Computed values

Sc2AuGa [P4/mmm], 197Au Mössbauer parameters; r2SCAN; quadrupole splitting (Au) 0.18 mm/s; field gradient Vzz (Au) 1.66 ×10²¹ V/m²; field gradient's asymmetry (Au) 0.00
Sr2O(CN2) [R-3m], substitutional Mn on the Sr site (Mn(Sr)), at the allowed chemical potentials that minimize its formation energy; r2SCAN with HSE06 band edges; formation energy with Fermi level at valence band top (charge +2) -1.07 eV; formation energy with Fermi level at valence band top (charge +1) -0.23 eV; formation energy with Fermi level at valence band top (charge 0) 1.45 eV
magnesium indium selenide (MgIn2Se4) [R-3m]; HSE06 + spin-orbit coupling; undoped Seebeck coefficient with scattering by density of states (600 K) -969 μV/K
LaCuOS [P4/nmm], on the r2SCAN structure; G₀W₀@PBE; calculated least direct gap 3.04 eV [lab value: band gap = 3.1 eV (ZrCuSiAs type, direct)]
PZT 50/50 (110) (I4mm) [perovskite (100)]/Ga2AsP(100) (P-4m2) [zincblende (110)] junction; r2SCAN+rVV10 with HSE06 band edges (remark: this method missed its lab check); conduction offset (film less substrate) -0.93 eV
CaRhIrAs2 [I-4m2]; r2SCAN; field gradient Vzz (Rh) 1.04 ×10²¹ V/m²
orthorhombic LaScO3 [Pnma]; GW (G₀W₀@r2SCAN); calculated least direct gap 6.43 eV; calculated band gap with spin-orbit coupling 6.42 eV; calculated least direct gap with spin-orbit coupling 6.42 eV [lab value: band gap = 6.0 eV (onset of optical conductivity)]
Mg4CdTe5 [P3m1], electron transport; HSE06 + spin-orbit coupling; Seebeck coefficient at 600 K (doping 1e+18 per cm³) -360 μV/K; Seebeck coefficient at 600 K (doping 1e+19 per cm³) -165 μV/K; Seebeck coefficient at 600 K (doping 1e+20 per cm³) -44 μV/K
chromium diantimonide (CrSb2) [P-1], 121Sb Mössbauer parameters; r2SCAN; mean isomer shift against InSb -0.87 mm/s
Pd4AuSb [C2/m]; r2SCAN; field gradient Vzz (Au) 13.7 ×10²¹ V/m²; field gradient's asymmetry (Au) 0.02; quadrupole coupling size (Au) 181 MHz; highest NQR line (Au) 90.5 MHz
Ba6RhS [R-3]; r2SCAN; field gradient Vzz (S) -0.07 ×10²¹ V/m²; field gradient's asymmetry (S) 0.00; quadrupole coupling size (S) 0.111 MHz; highest NQR line (S) 0.056 MHz
NASICON-type rubidium zirconium phosphate, substitutional Nb on the Zr site (Nb(Zr)), at the allowed chemical potentials that minimize its formation energy; r2SCAN with HSE06 band edges; formation energy with Fermi level at valence band top (charge +1) -3.65 eV; formation energy with Fermi level at valence band top (charge 0) 0.33 eV; formation energy with Fermi level at valence band top (charge -1) 5.35 eV; formation energy with Fermi level at valence band top (charge -2) 11.61 eV
RuPd2Pt [P4mm]; r2SCAN; field gradient Vzz (Pt) -0.98 ×10²¹ V/m²; field gradient's asymmetry (Pt) 0.00
Sc2TiCu [P4/mmm]; r2SCAN; fastest magnon speed 57 km/s
Cd2Ge2AsP3 [C2]; r2SCAN; rms displacement at 298 K (As, a) 0.102 Å; rms displacement at 298 K (As, b) 0.090 Å; rms displacement at 298 K (As, c) 0.092 Å; rms displacement at 298 K (P, a) 0.092 Å; rms displacement at 298 K (P, b) 0.091 Å; rms displacement at 298 K (P, c) 0.090 Å
V7Au [I4/mmm], 197Au Mössbauer parameters; r2SCAN; quadrupole splitting (Au) 0.28 mm/s; field gradient Vzz (Au) 2.63 ×10²¹ V/m²; field gradient's asymmetry (Au) 0.00
RbPbIrBr6 [P-31c]; r2SCAN+rVV10; field gradient Vzz (Ir) 1.74 ×10²¹ V/m²; field gradient's asymmetry (Ir) 0.00; quadrupole coupling size (Ir) 34.2 MHz; highest NQR line (Ir) 17.1 MHz
P4/nmm BiOF(001) on P4/nmm CaHCl(001); r2SCAN+rVV10 with HSE06 band edges (remark: this method missed its lab check); conduction offset (film less substrate) -2.27 eV
Ir2PtZn6 [P6/mmm]; r2SCAN; field gradient Vzz (Ir) -28.3 ×10²¹ V/m²; field gradient's asymmetry (Ir) 0.00; quadrupole coupling size (Ir) 559 MHz; highest NQR line (Ir) 279 MHz; field gradient Vzz (Pt) -23.3 ×10²¹ V/m²; field gradient's asymmetry (Pt) 0.00
Ag2HgO2 [P43212]; r2SCAN; field gradient Vzz (Hg) -49.1 ×10²¹ V/m²; field gradient's asymmetry (Hg) 0.27; quadrupole coupling size (Hg) 459 MHz; highest NQR line (Hg) 232 MHz
germanium(001) channel with an epitaxial strontium titanate dielectric, with 0 added O atoms; r2SCAN with HSE06 band edges (remark: this method failed its lab check); photoemission threshold 1.16 eV
K3BP2 [C2/c]; r2SCAN + spin-orbit coupling; undoped Seebeck coefficient (900 K) -665 μV/K
film of niobium phosphide (001) (I41md) on Zn3Mo2O9(001) (P21/m); r2SCAN+rVV10 (remark: this method failed a lab check: work of separation); work of separation 1.69 J/m²
SrAu4Al4 [I4/m], 197Au Mössbauer parameters; r2SCAN; quadrupole splitting (Au) 3.78 mm/s; field gradient Vzz (Au) 34.9 ×10²¹ V/m²; field gradient's asymmetry (Au) 0.35